Within r2SCAN, PtTeO₄ (space group C2/c) is found to have a ρ_calc of 6.18 g/cm3, an energy above the convex hull of competing phases of 243 meV/atom and an E_coh of 3.82 eV/atom.
Y3TaO7 (space group C2221) was studied in HSE06, where its cell volume per atom equals 13.3 Å³/atom. Experiment gives it a volume of 13.17 Å³/atom (diffraction).